SCAN+rVV10 predicts that BaHfS3 (R-3c) has a computed E$_g$^dir of 1.441 eV.
HSE gives wurtzite InP (#186) (+1.5% uniaxial strain along [1-100]) a computed E$_g$^dir of 1.388 eV, a total energy per atom referenced to zero strain of 1.620 meV atom⁻¹ and a uniaxial tensile stress (negative in compression) of 1.405 GPa. In experiments on InP (P63mc), the band gap is 1.42 eV (nanostructure, 300 K, photoluminescence).
HSE predicts that rhombohedral WSc$_6$O$_{12}$ (#148) has a computed E$_g$^dir of 4.838 eV.
r2SCAN0 gives SrCaZr2N4 (P4mm) a computed E$_g$^dir of 3.471 eV.
r2SCAN+rVV10 predicts that orthorhombic Mg$_2$C$_3$ (#58) (-3.6% biaxial strain in the (001) plane) has a computed E$_g$^dir of 3.227 eV.
r2SCAN+rVV10 predicts that CdMgSSe (P3m1) has a computed E$_g$^dir of 1.769 eV.
DD-r2SCANH predicts that triclinic V$_2$O$_5$ (#2) (+1% uniaxial strain along [100]) has a computed E$_g$^dir of 3.933 eV. As measured, unstrained V2O5 (Pmmn) has a smallest direct gap of 2.3 eV (powder, diffuse reflectance).
AM05 predicts that B1 SrS (+1.6% uniaxial strain along [111]) has a computed E$_g$^dir of 2.931 eV. In experiments on unstrained SrS (NaCl structure, Fm-3m), the smallest direct gap is 4.83 eV (2 K, at X).
AM05 gives tetragonal BiIn$_2$Pt$_4$Ti$_4$Sb (#82) (+3% uniaxial strain along [110]) a computed E$_g$^dir of 0.603 eV.
HSE predicts that orthorhombic Mg$_2$SiO$_4$ (#36) (at 10 GPa) has a computed E$_g$^dir of 7.335 eV. Experimentally, Mg2SiO4 (forsterite, Pnma) at ambient pressure has a band gap of 8.7 eV (300 K, normal-incidence specular reflectance).
r2SCAN0 predicts that tetragonal WLiRbO$_4$ (#82) (-2.4% uniaxial strain along [001]) has a computed E$_g$^dir of 7.661 eV, a total energy per atom referenced to zero strain of 0.852 meV atom⁻¹ and a uniaxial tensile stress (negative in compression) of -0.656 GPa.
DD-RSH-CAM gives In2P2S2Te5Se (P1) a computed E$_g$^dir of 1.538 eV.
DFT-LDA predicts that Al$_2$MgO$_4$ spinel (+1.6% uniaxial strain along [110]) has a computed E$_g$^dir of 5.202 eV.
HSE gives cubic Y$_2$BaO$_4$ (#227) (+2.25% biaxial strain in the (110) plane, other dimensions held) a computed E$_g$^dir of 5.090 eV.
HSE gives rhombohedral Al$_5$In$_2$P$_3$As$_4$ (#160) (-4.5% uniaxial strain along [0001]) a computed E$_g$^dir of 2.050 eV.
M11 gives Pb2MgSSe2 (Imm2) (+1.5% uniaxial strain along [100], other dimensions held) a computed E$_g$^dir of 5.967 eV.
GW (G0W0 from r2SCAN) gives orthorhombic KPH$_2$ (#44) a computed E$_g$^dir of 4.288 eV.
HSE gives MgHg5S3Se3 (P3m1) a computed E$_g$^dir of 0.407 eV and a reciprocal of the direction-averaged inverse hole effective mass of 0.138 m₀.
r²SCAN gives triclinic HgCdC$_4$N$_4$Se$_3$S (#1) a computed E$_g$^dir of 2.761 eV.
GGA-PBEsol gives 4H-SiC a computed E$_g$^dir of 3.244 eV. In the lab, SiC (3C, F-43m) shows a smallest direct gap of 6.0 eV (298 K).
r2SCAN+D3(BJ) predicts that tetragonal KCsS (#129) has a computed E$_g$^dir of 2.842 eV.
r2SCAN+rVV10+SOC gives rhombohedral Ti$_3$La$_4$O$_{12}$ (#148) (+2.4% biaxial strain in the (11-20) plane) a computed E$_g$^dir of 3.382 eV. When unstrained Ti3La4O12 (R-3) is measured, the band gap is 3.95 eV (powder, diffuse reflectance onset).
OFR2 gives trigonal ZnBeSe$_2$ (#156) (-4.5% uniaxial strain along [0001], other dimensions held) a computed E$_g$^dir of 2.794 eV.
ωB97X predicts that monoclinic Ga$_2$HgS$_2$Se$_2$ (#5) (+3% shear strain between [100] and [010]) has a computed E$_g$^dir of 6.402 eV.
rVV10 gives Mg2HgI4 (R-3m) a computed E$_g$^dir of 3.057 eV.
HSE predicts that α-MgSO$_4$ has a computed E$_g$^dir of 7.965 eV.
RS-DDH gives ZnS (P3m1) a computed E$_g$^dir of 3.518 eV. As measured, ZnS (zincblende, F-43m) has a band gap of 3.68 eV (300 K).
HSE predicts that tetragonal V$_2$BiYO$_8$ (#119) has a computed E$_g$^dir of 4.511 eV. Experimentally, Bi0.5Y0.5VO4 (alloy, I41/amd) has a band gap of 2.7 eV (diffuse reflectance onset).
HSE12s gives CdSb2 (I4122) a computed E$_g$^dir of 0.819 eV.
r2SCAN50 gives LiInSe2 (P-4m2) a computed E$_g$^dir of 4.771 eV. Experimentally, LiInSe2 (orthorhombic, Pna21) has a band gap of 2.86 eV (direct).
HSE06@PBE gives tetragonal LiRbSe (#129) (on the lattice of KLiSe) a computed E$_g$^dir of 3.830 eV.
r²SCAN predicts that SbVO4 (I41/amd) has a computed E$_g$^dir of 1.644 eV.